Simulation summary

At the r2SCAN level, CrHfTaC3 [Imm2] (remark: doubtful: it includes the strain energy of another functional's geometry) shows a formation enthalpy of -0.58 eV atom⁻¹.
According to HSE06, Ru2NiPt8Au [Pmm2] (superlattice with a 2 + 2 repeat) (remark: doubtful: it includes the strain energy of another functional's geometry) has a formation enthalpy of -0.02 eV atom⁻¹.
According to RPA@r2SCAN, Pt2B [P6_3/mmc] has a formation enthalpy of -0.15 eV atom⁻¹.
At the PBEsol level, SrLaLiSTe2 [Cmcm] shows a formation enthalpy of -1.62 eV atom⁻¹.
According to PBEsol, MnFe3Co3Pt [Pmm2] (superlattice with a 1 + 1 repeat) has a formation enthalpy of 0.04 eV atom⁻¹.
At the SevenNet-0+D3(BJ) (machine-learned potential) level, SrAgBiS3 [P2_1/m] shows a formation enthalpy of -0.98 eV atom⁻¹.
According to r2SCAN, LuHfMnNi2 [Pmmn] (superlattice with a 2 + 2 repeat) has a formation enthalpy of -0.36 eV atom⁻¹.
According to HSE06, zircon-type ScVO4 has a formation enthalpy of -3.05 eV atom⁻¹.
At the MS-PBEl level, Y2AuMg [Fm-3m] (remark: doubtful: it includes the strain energy of another functional's geometry) shows a formation enthalpy of -0.48 eV atom⁻¹.
According to PBEsol, MgSiSb2 [I-42d] has a formation enthalpy of -0.02 eV atom⁻¹.
According to MS-PBEl, V5Ru [Cmmm] (remark: doubtful: it includes the strain energy of another functional's geometry) has a formation enthalpy of -0.26 eV atom⁻¹.
At the r2SCAN level, CVMo [P-3m1] (2 + 2 superlattice) shows a formation enthalpy of -0.38 eV atom⁻¹.
At the LDA level, MgSnO3 [Cmcm] shows a formation enthalpy of -2.31 eV atom⁻¹.
At the PET-OMat-S (machine-learned potential) level, ScZrP2 [R-3m] shows a formation enthalpy of -1.46 eV atom⁻¹.
At the LDA level, CrMoAs4 [P-3m1] (2 + 2 superlattice) shows a formation enthalpy of -0.10 eV atom⁻¹.
According to RPA@PBEsol, V2FeRu [P4/mmm] (superlattice with a 1 + 1 repeat) (remark: doubtful: it includes the strain energy of another functional's geometry) has a formation enthalpy of -0.18 eV atom⁻¹.
At the PBEsol level, cubic antiperovskite Ca3GeO [Pm-3m] shows a formation enthalpy of -1.61 eV atom⁻¹.
According to PBEsol, AlGaTe2 [P4/mmm] (3 + 3 superlattice) has a formation enthalpy of -0.23 eV atom⁻¹.
According to PBEsol+D3, Cu6InSn [P-6m2] (superlattice with a 1 + 1 repeat) (remark: doubtful: it includes the strain energy of another functional's geometry) has a formation enthalpy of -0.03 eV atom⁻¹.
According to r2SCAN, Nb2Cr3Co [R-3m] (remark: doubtful: it includes the strain energy of another functional's geometry) has a formation enthalpy of 0.14 eV atom⁻¹.
At the PET-OMat-S (machine-learned potential) level, Mn3Fe3Co2 [P2_1/m] (superlattice with a 2 + 2 repeat) shows a formation enthalpy of 0.01 eV atom⁻¹.
According to SevenNet-l3i5 (machine-learned potential), Sc4InGaS2 [P-3m1] (2 + 2 superlattice) has a formation enthalpy of -1.20 eV atom⁻¹.
At the MS-PBEl level, In4TeS [C2/m] (2 + 2 superlattice) (remark: doubtful: it includes the strain energy of another functional's geometry) shows a formation enthalpy of -0.17 eV atom⁻¹.
At the LDA level, Ca2Pt2Zn [Immm] (remark: doubtful: it includes the strain energy of another functional's geometry) shows a formation enthalpy of -0.88 eV atom⁻¹.
According to SCAN, ordered Cr3Sn0.5Ge0.5 [P-3m1] (superlattice with a 2 + 2 repeat) (remark: doubtful: it includes the strain energy of another functional's geometry) has a formation enthalpy of 0.16 eV atom⁻¹.
At the PBEsol level, ordered NbSe0.5S0.5 [Pmm2] (superlattice with a 2 + 2 repeat) shows a formation enthalpy of -0.87 eV atom⁻¹.
At the r2SCAN level, AgIn3As2Se2 [P-4m2] shows a formation enthalpy of -0.45 eV atom⁻¹.
At the r2SCAN level, CoPdMnNi [R-3m] (superlattice with a 4 + 4 repeat) (remark: doubtful) shows a formation enthalpy of 0.01 eV atom⁻¹.
According to HSE06, A15 V3Pt [Pm-3n] has a formation enthalpy of -0.53 eV atom⁻¹.
At the PBEsol level, LiLaCu2P2 [P-3m1] shows a formation enthalpy of -0.86 eV atom⁻¹.
At the r2SCAN level, Zr2Al3 [Fdd2] shows a formation enthalpy of -0.58 eV atom⁻¹. Experimentally, Zr2Al3 (Fdd2) has a formation enthalpy of -298 kJ/mol (orthorhombic Al3Zr2 type (oF40), 298 K, solution calorimetry in liquid Al).
According to HSE06, Cu2GeSTe2 [Imm2] has a formation enthalpy of -0.21 eV atom⁻¹.